Task: estimate the LDA result for WMo₂ [I4/mmm, no. 139].
Answer: mean density of states in a window of roughly ±0.2 eV centred on EF 0.567 states/eV per atom and average Fermi velocity 7.279 10⁵ m/s

Q: What does TPSS give for Fe on the Co site in V₆IrCo [Pm3̄, no. 200] (1 in 4)?
A: The mean density of states in a window of roughly ±0.4 eV centred on EF is 0.875 states/eV per atom.

Q: What does HSE give for hexagonal La₂O₃ [P3̄m1, no. 164] (under +1% of biaxial strain in the (0001) plane)?
A: The theoretical width of the largest electronic gap close to EF is 5.201 eV and the theoretical energy gap between occupied and unoccupied states is 5.201 eV.
In the lab, unstrained La2O3 (P-3m1) shows a band gap of 5.5 eV.

Q: What does r²SCAN give for a (112̄0)-oriented CoNiCu surface [P3m1, no. 156] (6.2 Å film)?
A: The mean density of states in a window of roughly ±0.2 eV centred on EF is 0.711 states/eV per atom, the spin polarization around the Fermi energy is -61.60 % and the maximum local spin moment is 2.086 μB.

Task: estimate the WC result for a sheet of Hf2TiS6 [C2/m] (1 layer).
Answer: EA 5.59 eV

Task: estimate the optB88-vdW result for GeLuScTiO₆ [R3, no. 146].
Answer: volume per atom 12.7 Å³/atom

Task: estimate the optB88-vdW result for a neutral S interstitial in NaLi3S2 [Fd-3m] (24-atom cell).
Answer: net spin magnetic moment per cell 1.984 μB and maximum local spin moment 0.540 μB

Q: What does GGA-PBEsol give for the (010) surface of monoclinic ZrO2 [P21/c] (7.8 Å film)?
A: The γ_surf is 2.46 J m⁻².
In the lab, ZrO2 (monoclinic, P21/c) shows a mean surface energy of 1.9 J/m² (surface enthalpy, derived from experimental data).

Task: estimate the GGA-PBE result for a (010)-oriented Sc₂TiSiO₇ surface [Cm, no. 8] (13.0 Å film).
Answer: EA 2.43 eV

Q: What does PET-OMAD-S (machine-learned potential) give for ilmenite-type LiNbO₃ [R3̄, no. 148]?
A: The volume per atom is 11.0 Å³/atom.
In experiments on it, the volume is 11.26 Å³/atom (diffraction).

Task: estimate the HSE result for a (001)-oriented CaCl2-type CaBr₂ surface (10.8 Å film).
Answer: theoretical band gap 5.51 eV

Task: estimate the GGA-PBEsol result for hexagonal Li₃Sb.
Answer: volume per atom 19.4 Å³/atom
Experiment gives it a volume of 19.88 Å³/atom (diffraction).

Q: What does SevenNet-0 (machine-learned potential) give for HfZrNbN₃ [P3m1, no. 156]?
A: The G_VRH is 84.47 GPa, the Young's modulus (Voigt–Reuss–Hill average) is 231.0 GPa, the single-crystal elastic constant C11 is 400.0 GPa, the single-crystal elastic constant C12 is 229.8 GPa, the single-crystal elastic constant C13 is 249.3 GPa and the single-crystal elastic constant C33 is 354.4 GPa.

Q: What does MACE-MPA-0+D3(BJ) (machine-learned potential) give for Cs₂H₄AsPO₈ [Pm, no. 6]?
A: The formation energy from the elements is -1.82 eV/atom.

Task: estimate the GGA-PBE result for C on the N site (site 5 of 8) in GeSi₂N₄ [Pm, no. 6] (1 in 16).
Answer: substitution energy 2.90 eV

Q: What does LDA give for a (112̄0)-oriented CoNiAsSb surface [P3m1, no. 156] (7.4 Å film)?
A: The work function is 4.97 eV.